{"formula": "triclinic SiGe₃N₄O₂", "sg": "P1, #1", "case": "under biaxial strain of +1.5% in the (001) plane", "xc": "HSE06", "calculated E_g^dir [eV]": 4.829, "direction-averaged in-plane stress σ_ip (positive for tension) [GPa]": 3.666}
{"formula": "C12H10Cl2HgN2O4", "sg": "P-1", "case": "-4.5% biaxial strain in the (001) plane, other dimensions held", "xc": "r2SCANh", "calculated E_g^dir [eV]": 3.331}
{"formula": "trigonal Be₃Cd₃S₂Se₄", "sg": "P3m1, #156", "xc": "M11", "calculated E_g^dir [eV]": 6.667}
{"formula": "monoclinic ZnHgBe₂S₄", "sg": "Cm, #8", "xc": "r²SCAN", "calculated E_g^dir [eV]": 2.179}
{"formula": "orthorhombic Ni₃Ti₃GeSi₂", "sg": "Imm2, #44", "xc": "PBEsol", "calculated E_g^dir [eV]": 0.829}
{"formula": "double perovskite La₂MgGeO₆", "case": "under biaxial strain of -3% in the (0001) plane", "xc": "HSE06", "calculated E_g^dir [eV]": 6.054, "direction-averaged in-plane stress σ_ip (positive for tension) [GPa]": -11.89}
{"formula": "NaHSe", "sg": "P21/m", "case": "+0.75% shear strain between [001] and [010]", "xc": "HSE06", "calculated E_g^dir [eV]": 3.503, "hole eff. mass (directional harmonic avg.) [m₀]": 0.682, "strain energy [meV/atom]": 0.018, "τ_shear [GPa]": 0.044}
{"formula": "fcc Ar", "sg": "Fm3̄m, #225", "case": "under an applied pressure of 4 GPa", "xc": "HSE06+D3", "calculated E_g^dir [eV]": 10.87, "measured": "Ar (Fm-3m) at ambient pressure: band gap = 14.2 eV (exciton series limit in absorption and reflection)"}